{"formula": "alpha-LiFeO2-type LiInO2", "xc": "HSE06@PBE", "theoretical E_g^dir [eV]": 4.032}
{"formula": "Si2N2O", "sg": "Cmc21", "case": "at 8 GPa", "xc": "HSE06@PBE", "theoretical E_g^dir [eV]": 7.167}
{"formula": "KLaS2", "sg": "R-3m, rhombohedral", "case": "(0001) plane strained biaxially by +4.5%", "xc": "HSE06@PBE", "theoretical E_g^dir [eV]": 3.923}
{"formula": "KI", "sg": "Fm-3m, cubic", "case": "P = 4 GPa", "xc": "GW (G₀W₀@PBE)", "theoretical E_g^dir [eV]": 6.482, "experiment": "KI (B1 (NaCl-type), Fm-3m) at ambient pressure: band gap = 6.2 eV"}
{"formula": "antifluorite K2Te", "xc": "GW (G₀W₀@PBE)", "theoretical E_g^dir [eV]": 3.773}
{"formula": "fluorite CdF2", "sg": "Fm-3m", "xc": "DFT (LDA)", "theoretical E_g^dir [eV]": 3.353, "experiment": "smallest direct gap = 8.7 eV"}
{"formula": "zinc-blende AlP", "sg": "F-43m, cubic", "case": "+2% [111] uniaxial strain, lateral dimensions fixed", "xc": "GW (G₀W₀@PBE)", "theoretical E_g^dir [eV]": 3.898, "experiment": "unstrained AlP (cubic, F-43m): smallest direct gap = 3.6 eV (4.2 K, at Γ point)"}
{"formula": "ScYN2", "sg": "R3m, rhombohedral", "case": "lattice fixed to that of ScInN2", "xc": "DFT-PBE", "theoretical E_g^dir [eV]": 2.252}
{"formula": "ordered Si0.5Ge0.5", "sg": "Pmma, orthorhombic", "case": "(001) plane strained biaxially by -0.5%", "xc": "GW (G₀W₀@PBE)", "theoretical E_g^dir [eV]": 1.092}
{"formula": "NaTlSe2", "sg": "R-3m, rhombohedral", "xc": "r2SCAN0", "theoretical E_g^dir [eV]": 1.764}
{"formula": "brucite (MgH2O2)", "xc": "r2SCAN+D4", "theoretical E_g^dir [eV]": 5.306}
{"formula": "B3 ZnO", "case": "(111) plane strained biaxially by +4.5%", "xc": "PBE+D3", "theoretical E_g^dir [eV]": 0.429, "experiment": "unstrained ZnO (zinc blende, F-43m): band gap = 3.27 eV"}
{"formula": "2H-SiC", "sg": "P63mc, hexagonal", "case": "(0001) plane strained biaxially by +3%", "xc": "WC", "theoretical E_g^dir [eV]": 3.484, "experiment": "unstrained SiC (3C, F-43m): smallest direct gap = 6.0 eV (298 K)"}
{"formula": "cubic BaF2", "sg": "Fm-3m, cubic", "xc": "DFT (LDA)", "theoretical E_g^dir [eV]": 6.970, "experiment": "smallest direct gap = 11.0 eV (far-UV reflectance)"}
{"formula": "VFeSb", "sg": "F-43m, cubic", "case": "P = 6 GPa", "xc": "DFT-PBEsol", "theoretical E_g^dir [eV]": 1.034}
{"formula": "antifluorite Na2S", "case": "+3% biaxial (110) strain at constant perpendicular cell length", "xc": "PBE0@PBE", "theoretical E_g^dir [eV]": 3.938}